With revPBE, we obtain for WO3 (P-421m) a calculated largest eigenvalue gap in the neighborhood of the Fermi level of 1.255 eV and a calculated energy of the lowest unoccupied state relative to the highest occupied state of 1.255 eV. When WO3 (P21/c) is measured, the band gap is 2.76 eV.
Calculations on B19 PtTi (Pmma, orthorhombic) with PET-OMAD-S (machine-learned potential) yield an E_form of -0.95 eV per atom.
With PBE+D3(BJ), we obtain for a sheet of VS2 (P-3m1) (3 layers) an average distance from each atom to its closest neighbor of 2.337 angstrom, a vertical distance between the top and bottom atoms of 14.20 angstrom and an average layer-to-layer distance of 5.618 angstrom.
Calculations on Bi2RuFeO6 (R3) with DFT-PBEsol yield a mean atomic volume of 12.1 Å^3/atom.
With DFT-PBE, we obtain for ordered Sn0.25Ge0.25Si0.5O2 (C2, monoclinic) a calculated energy band gap of 3.34 eV.
With LAK, we obtain for the Hf_i^{0} defect in ordered Hf0.5Zr0.5O2 (Pc, monoclinic) (24-atom cell) a calculated largest eigenvalue gap in the neighborhood of the Fermi level of 2.573 eV and a calculated energy of the lowest unoccupied state relative to the highest occupied state of 0.424 eV.
Calculations on MgGeO3 (Cm) with rigid-ion Morse (force field) yield a shear modulus (VRH average) of 58.58 GPa, an E_Hill of 154.0 GPa, a Hill-averaged Poisson ratio of 0.314, a longitudinal wave speed cL in a polycrystal of 6.993 km s⁻¹, a transverse elastic wave velocity in the polycrystal of 3.639 km s⁻¹ and a Debye characteristic temperature from elastic data of 547.1 K. In experiments on MgGeO3 (ilmenite structure, R-3), the longitudinal speed of sound is 7.97 km/s (polycrystal) and the transverse speed of sound is 4.21 km/s (polycrystal).
With DFT-PBE, we obtain for the AlNiRuTi (110) surface (P4mm, tetragonal) (4.3 Å film) (remark: doubtful: it includes the strain energy of another functional's geometry) an E_surf of 1.88 J m-2.
With DFT-PBEsol, we obtain for the (101) surface of NiO (P42/mmc) (9.7 Å film) an E_vac − EF of 5.11 eV. In experiments on NiO (Fm-3m), the work function is 4.87 eV (Richardson constant A = 9.1e-2 A/cm2/K2, thermionic emission).
With PBE+D3(BJ), we obtain for the Bi_Sb^{0} defect in a sheet of BiSbTe3 (20-atom cell) an E_vac − E_VBM of 5.24 eV.
With DFT (LDA), we obtain for the (110) surface of L10 NiFe (P4/mmm) (5.2 Å film) an electronic DOS in a window of about ±0.2 eV centered on the Fermi energy of 1.032 states/eV per atom, an electron spin polarization in an energy window around EF of -47.87 % and a largest local magnetic moment (spin contribution) of 2.864 μ_B.
Calculations on the H_i^{0} defect in TiO2-II (24-atom cell) with DFT-PBE yield a maximum change in position of a host atom of 0.259 angstrom.
With DFT-PBEsol, we obtain for the V_N^{0} defect in ZnCa2N2 (I4/mmm, tetragonal) (25-atom cell) a calculated largest eigenvalue gap in the neighborhood of the Fermi level of 0.816 eV and a calculated energy of the lowest unoccupied state relative to the highest occupied state of 0.000 eV. Measurements on undoped ZnCa2N2 (crystalline ZnCa2N2, I4/mmm) find a band gap of 1.6 eV (powder).
With DFT-PBEsol, we obtain for Sn2ZrGeO8 (I-4, tetragonal) an effective mass of electrons of 0.28 m₀.
Calculations on ZnCd3O4 (P-43m) with DFT (r2SCAN) yield a unit cell dimension a of 4.954 angstrom.
With r2SCAN+rVV10, we obtain for the Sn_W defect in WSeTe (P63mc, hexagonal) (under -1.5% of biaxial strain in the (0001) plane, 1 in 8) (remark: doubtful: it includes the strain energy of another functional's geometry) an energy of substitution of 3.77 eV.